DFT results

1. Mo3ReS8 (Pmm2): PBE+D3(BJ) near-Fermi-level density of states (DOS, window half-width ≈ 0.4 eV) 0.241 states/eV per atom
2. wurtzite boron phosphide: DFT (LDA) bulk modulus B 175 GPa [experimental value: BP (F-43m): bulk modulus 173 GPa]
3. Ba2NbSnO6 (P4/mmm), (001) in-plane biaxial strain of +1.5%: DFT (LDA) near-Fermi-level density of states (DOS, window half-width ≈ 0.2 eV) 0.108 states/eV per atom
4. SnBiSbSe4 (R3m): DFT (LDA) (remark: without LO-TO splitting) top zone-centre optical mode 194 cm⁻¹
5. beta-silicon nitride (P6_3/m), +2% [0001] uniaxial strain: GFN1-xTB (tight binding) strain energy 4.441 meV/atom, applied uniaxial stress (σ > 0 for tension) 6.216 GPa
6. ordered In0.5Ga0.5S, 2D slab: PBE0@PBE (remark: doubtful) E_vac − E_VBM 7.4 eV
7. MgHgF3 (Pm-3m): DFT-r2SCAN mean atomic volume 13 A^3/atom
8. Zn8S5Se3 (P3m1), +2% uniaxial strain along [1-100], other dimensions held: HSE06@PBE calculated band gap 2.4 eV
9. Ta3VC4 (C2/m), on the lattice of Ta3NbC4: DFT-PBEsol total magnetic moment per atom 0.0 μB/atom
10. wurtzite aluminum nitride (P6_3mc), ε = +2.4% along [11-20], all other strain components zero: DFT-PBEsol strain energy 6.768 meV/atom, applied uniaxial stress (σ > 0 for tension) 8.649 GPa
11. SnGe (Pmm2), -3% uniaxial strain along [010], other dimensions held: DFT-PBE (remark: doubtful) near-Fermi-level density of states (DOS, window half-width ≈ 0.2 eV) 0.092 states/eV per atom
12. tricobalt tetrasulfide (Fd-3m), (001) in-plane biaxial strain of +0.75%: DFT-PBEsol wavenumber of the lowest-lying optical phonon at the Brillouin zone centre (negative if imaginary) 70.35 cm⁻¹
13. ordered Ba0.5Ca0.5ZrO3 (Amm2): DFT-r2SCAN calculated direct gap E_g,dir 4.271 eV
14. CaPb2Ti3O9 (P4mm): DFT-PBEsol mean atomic volume 12 A^3/atom
15. RbBiO3 (Pm-3m), -1.6% [110] uniaxial strain: DFT-PBEsol near-Fermi-level density of states (DOS, window half-width ≈ 0.2 eV) 0.418 states/eV per atom, strain energy 2.020 meV/atom, applied uniaxial stress (σ > 0 for tension) -2.560 GPa
16. ScYAl2O6 (Imm2): DFT-r2SCAN calculated direct gap E_g,dir 4.363 eV
17. cubic perovskite lead metastannate: CHGNet 0.3.0 (machine-learned potential) arithmetic mean of the Voigt and Reuss shear moduli 55.56 GPa, E_VRH 146.8 GPa, C11 229.3 GPa, C12 89.98 GPa, C44 47.73 GPa, Poisson's ratio (Hill) 0.321
18. ordered Ba1.5Sr1.5MnN3 (P-6), (0001) in-plane biaxial strain of +1.5%: DFT-PBEsol out-of-plane strain ε_⊥ for the (0001) orientation -1.012 %
19. ordered SnSe1.5S0.5, 2D slab: DFT (LDA) electron affinity (EA) 5.5 eV
20. Ta3W5 (Pmmm): DFT (LDA) bulk modulus B 297 GPa
21. GST124, 2D slab, uniaxially strained by +1% along a shortest lattice vector: DFT-HSE06 (remark: doubtful) electron affinity (EA) 4.3 eV
22. ScAuGe (P4/nmm): PET-OMat-S (machine-learned potential) mean atomic volume 22 A^3/atom [experimental value: ScAuGe (P63mc): volume 18.34 Å³/atom (diffraction)]
23. wurtzite BeTe (P63mc): AM05 mean atomic volume 22 A^3/atom
24. MoPt2Si3 (Pmc2_1), -0.75% [001] uniaxial strain: DFT-PBE maximum first-shell bond length around silicon 2.723 Å, mean transverse strain ε_trans 0.194 %
25. TaTiN2 (P-6): DFT-PBE mean atomic volume 11 A^3/atom
26. ordered SnSe0.5Te0.5 (R-3m), pressure: 3 GPa: DFT-PBEsol mean atomic volume 27 A^3/atom
27. KMnP2S7 (C2): DFT-HSE06 total magnetic moment per atom 0.4 μB/atom
28. SiO2 (P6222): DFT-PBE cell parameter a 5.107 Å, c lattice constant 5.588 Å, crystal density 2.371 g cm⁻³, average nearest-neighbor distance 1.623 Å, minimum first-shell coordination distance d_min of O 1.623 Å, maximum first-shell bond length around oxygen 1.623 Å [experimental value: a = 4.999, c = 5.459 Å (β-quartz), density 2.533 g/cm³ (β-quartz)]
29. CaMgPI (R3m): MACE-MPA-0+D3(BJ) (machine-learned potential) wavenumber of the lowest-lying optical phonon at the Brillouin zone centre (negative if imaginary) 75.89 cm⁻¹
30. CdSn3O4 (P4mm), at the lattice parameters of MgSn3O4: r2SCAN+rVV10 (remark: doubtful: the gap is so narrow that the bands may be inverted) effective mass of electrons 0.83 m_e
31. strontium disulfide (I4/mmm): DFT-r2SCAN crystal density 3.143 g cm⁻³, average nearest-neighbor distance 2.443 Å, cell parameter a 4.056 Å, c lattice constant 9.745 Å, avg. 1NN shell distance (S site) 2.134 Å
32. Pb2LaNbO6 (P4/mmm): DFT-PBEsol formation energy -2.0 eV per atom